First-principles data

Within GIPAW in r2SCAN-L, on the structure from r2SCAN, Sr3Al3N5 (P-1) (element: Al) is found to have an Al-27 NMR chemical shift averaged over sites of 107 ppm and a largest ²⁷Al chemical shielding span (σ_33 − σ_11) of 36 ppm.

BaSe2S (P2_1) was studied in r2SCAN+rVV10, where its theoretical electronic band gap equals 1.45 eV.

Within DFT-r2SCAN, Mn2FeAl3(1 0 2) surface (P4/mmm) is found to have a WF of 4.41 eV.

Within DFT-r2SCAN, Rb2WO4 (C2/m) is found to have a volume of 20.4 Å³ per atom. In the lab, it shows a volume of 20.38 Å³/atom (diffraction).

Within PBEsol+DMFT at 600 K with a fixed double counting, paramagnetic, Gd3Co2Ge4 (C2/m) is found to have a DMFT bandgap E_g in the PM phase of 0.0 eV, a m*/m_band (DMFT) of 1.28, a DMFT Sommerfeld coefficient per mole of formula units of 17.3 mJ/(mol K²), a DMFT instantaneous local magnetic moment of 1.461 μ_B and a DMFT local moment m_loc on long timescales of 0.31 μ_B.

Within DFT-r2SCAN, D023 MnPd3 (I4/mmm) is found to have a K_0 of 162 GPa.

Within DFT-HSE06, NaYMnWO6 (P2_1) is found to have a theoretical electronic band gap of 3.27 eV.

C4N4S3 (P2_1/m) was studied in r2SCAN+rVV10, where its K_0 equals 14 GPa.

Within DFT-r2SCAN, β-TiCu3(1 2 1) surface is found to have a WF of 4.34 eV.

Within DFT-PBEsol, SrAg3Si (P4/nmm) is found to have a volume of 21.1 Å³ per atom.

Cu3Co3Te2O12 (I213) (transition: either) was studied in HSE06 fit to orders, where its HSE06 Weiss constant from a fit to ordered spin states equals -41 K.

Within DFT-r2SCAN, RbYO2 (R-3m) is found to have a magnetization M of 0.00 μB per atom.

Within DFT-r2SCAN, Fe2IrSi (F-43m) is found to have a ΔH_f of -0.37 eV per atom.

The (100) surface of ZrMnSi2 (Immm) was studied in DFT-r2SCAN, where its surface energy γ equals 1.82 J m-2.

Within DFT-r2SCAN, epsilon-Fe2N-type W2C is found to have a magnetization M of 0.00 μB per atom.

Within DFT-HSE06, CNS2F5 (P-1) is found to have a theoretical electronic band gap of 4.45 eV.

Within DFT-r2SCAN, Cr2C (Pbcn) is found to have a K_0 of 139 GPa.

HfNi4As2(2 1 1) surface (P4_2/mnm) (treated as non-magnetic) was studied in DFT-r2SCAN, where its surface energy γ equals 1.46 J m-2.

Within DFT-r2SCAN, TaCo2Ni (R-3m) (remark: the magnetic order is undecided) is found to have a largest local moment of 0.70 μ_B, a spontaneous magnetization of 0.24 T, a spin polarization ratio at the Fermi energy (absolute value) of 68 % and a ferromagnetic stabilization energy relative to the lowest competing magnetic order of 1 meV per magnetic atom.

Tc2Fe4Ga2C (P4/mmm) was studied in DFT-r2SCAN, where its shear modulus equals 72 GPa and its Young's modulus E equals 192 GPa.

Within r2SCAN+rVV10, Ge3Se2S (C2/m) is found to have a volumetric mass density of 5.37 g/cm^3, a decomposition energy ΔE_d (compound minus competing phases) of 99 meV per atom and a cohesive energy (E_coh) of 3.61 eV per atom.

Sc3CS2 (Immm) was studied in the RPA on formation and cohesion (on r2SCAN's orbitals), where its RPA cohesive energy equals 5.77 eV per atom and its RPA formation energy equals -1.71 eV per atom.

Within r2SCAN+rVV10, cotunnite-type CaH2 is found to have a ΔH_f of -0.70 eV per atom. Experimentally, it has a formation enthalpy of -186.2 kJ/mol (298 K).

Within DFT-r2SCAN, shandite Co3Sn2S2(0001) surface is found to have a WF of 4.93 eV.

Within DFT-HSE06, Te17Se12 (P1) is found to have a theoretical direct band gap of 1.02 eV.

Within DFT-r2SCAN, perovskite EuMnO3(1 0 0) surface is found to have a WF of 4.93 eV.

Within the relaxation of a second structure type (r2SCAN), SrH2 (Fm-3m) is found to have a DFT energy gap shift ΔE_g on conversion to the rutile-type polymorph of 1.73 eV and a (V_rutile − V_initial)/V_initial of 18.8 %.

Within DFT-r2SCAN, Sc2C(01-12) surface (P-3m1) is found to have a surface energy γ of 1.26 J m-2.

C15 ZrFe2 was studied in DFT-r2SCAN, where its K_0 equals 134 GPa. Measurements on ZrFe2 (Fd-3m) find a bulk modulus of 129 GPa (polycrystal, sound velocities).

Within DFT-r2SCAN, LiHfPd (P4/nmm) is found to have a ΔH_f of -0.49 eV per atom.

Within derived from r2SCAN and from the RPA on formation and cohesion (on r2SCAN's orbitals), Hf6C5O (C2/m) is found to have a RPA correction to the DFT formation energy of 0.022 eV per atom.

Within r2SCAN+rVV10, BaBeF4 (Pnma) is found to have a K_0 of 65 GPa.